Computed values

According to optB86b-vdW, AgBiTe2 (R-3m) has an average volume per atom of 29.1 Å^3/atom. In experiments on AgBiTe2 (P-3m1), the volume is 29.89 Å³/atom (diffraction). At the isotropic Eliashberg theory in r²SCAN level, tetragonal La2Pd2In (P4/mbm) shows an isotropic Eliashberg T_c (r2SCAN) of 1.4 K. According to DFT (r2SCAN), Fe2Pd (Fd-3m) has an average volume per atom of 13.1 Å^3/atom. At the DFT (r2SCAN) level, tetragonal Rh3CuAl2(103) (P4/mmm) shows a specific surface energy of 2.19 J/m2. At the DFT (r2SCAN) level, monazite-type CaSeO4 (P21/c) shows an average volume per atom of 13.1 Å^3/atom. At the DFT (r2SCAN) level, TaV2C (C2/m) shows an average volume per atom of 12.7 Å^3/atom. At the hybrid DFT (HSE06) level, SrAlGeF (P3m1) shows a calculated bandgap energy of 1.12 eV. According to DFT (r2SCAN), tetragonal ordered Mg0.2Cd0.8O (I-4) has a maximum directional lattice thermal conductivity at 300 K from the Boltzmann transport equation with r2SCAN of 8.32 W/mK.